Calculated properties

| formula | symmetry | system | theory | remark | result | experiment |
|---|---|---|---|---|---|---|
| InGaAlAs3 | P3m1 | (11-20) surface, 8.3 Å film | r²SCAN+D3(BJ) | - | E_vac − E_CBM 3.87 eV | - |
| tetragonal Ni2ZnGa | P4/mmm | (110) facet, 10.1 Å film | r²SCAN | doubtful: it includes the strain energy of another functional's geometry | surface formation energy 1.45 J/m^2 | - |
| rhombohedral TiHfCN | R3m | zirconium incorporated on the hafnium sublattice, 1 in 7 | TPSS | - | electronic DOS in a window of about ±0.4 eV centered on the Fermi energy 0.295 states/eV per atom | - |
| rhombohedral GeBiSbTe4 | R3m | atomically thin sheet, 2 layers | rVV10 | doubtful | work function 4.37 eV | - |
| monoclinic CoPdPtNi | Pm | - | PET-OMat-S (machine-learned potential) | - | polycrystalline transverse sound velocity 2.550 km/s; ΘD (elastic) 357.2 K | - |
| orthorhombic Ag2GeS3 | Cmc21 | (100) facet, 5.8 Å film | r²SCAN | - | ionization energy 5.85 eV | - |
| monoclinic ordered GeTe0.5Se0.5 | Pm | - | GGA-PBEsol | - | D_calc 6.005 g/cm^3; average distance from each atom to its closest neighbor 2.681 Å; mean bond length at the Te site for 6-fold coordination 2.913 Å; mean bond length at the Se site for 6-fold coordination 2.906 Å | - |
| NiAs-type SnCu | P63/mmc | - | DFT-LDA | - | average volume per atom 17.9 Å³/atom | volume = 19.33 Å³/atom (diffraction) |
| monoclinic MgZnCdO3 | Cm | - | PBE+D3 | - | electron effective mass 0.19 mₑ | - |
| Al3N2P | P3m1 | - | GGA-PBE | - | electronic DOS in a window of about ±0.4 eV centered on the Fermi energy 0.110 states/eV per atom | - |
| orthorhombic strontium carbonate | Pnma | (110) facet, 5.6 Å film | PBE0@PBE | - | calculated minimum direct band gap 6.005 eV | - |
| rhombohedral ordered Mg0.5Cd0.5Te | R3m | vanadium incorporated on the cadmium sublattice, 1 in 7 | GGA-PBE | - | unit-cell parameter a 4.613 Å; unit-cell edge length c 22.79 Å; average distance from the impurity site to the 4 nearest atoms 2.740 Å; lattice volume change on a per-atom basis -1.044 % | - |
| monoclinic Re2Mo2S3Se2Te3 | Cm | - | GGA-PBE | doubtful: it includes the strain energy of another functional's geometry | formation energy -0.29 eV per atom | - |
| monoclinic Ti2CoCu | P21/m | - | PET-OMat-S (machine-learned potential) | - | B0 129 GPa | - |
| θ-Al2Cu | I4/mcm | (101) facet, 9.5 Å film | PBE+D4 | - | electronic DOS in a window of about ±0.2 eV centered on the Fermi energy 0.393 states/eV per atom | - |
| W2Se3Te | C2/m | - | PBE+D3(BJ) | - | mean layer spacing 6.552 Å | - |
| trigonal arsenic triiodide | P-31m | atomically thin sheet, 2 layers | PBE+D3(BJ) | - | cleaving energy 0.22 J/m^2 | - |
| V2ZnAl | P4/mmm | (110) surface, 9.1 Å film | GGA-PBEsol | - | work function 4.19 eV | - |
| In2GaSe2S | - | sheet | GGA-PBEsol | - | ionization energy 6.05 eV | - |
| rhombohedral NaScSTe | R3m | - | GGA-PBEsol | - | c13 24.64 GPa; c33 67.41 GPa; c44 25.32 GPa; Poisson's ratio νH in the Hill approximation 0.239; isotropic aggregate VP 4.574 km/s; polycrystalline transverse sound velocity 2.678 km/s | - |
| tetragonal ordered Zr0.5Ti0.5O2 | I-4m2 | (100) facet, 5.9 Å film | HSE | - | E_vac − E_CBM 3.51 eV | - |
| rhombohedral Na2TaNbO6 | R-3 | - | GGA-PBE | - | calculated band gap Eg 2.29 eV | - |
| titanium diselenide | - | atomically thin sheet | GGA-PBEsol | - | E_vac − E_CBM 5.69 eV | - |
| Al2O3 | R3m | (11-20) surface, 7.6 Å film | DFT-LDA | - | ionization energy 7.05 eV | - |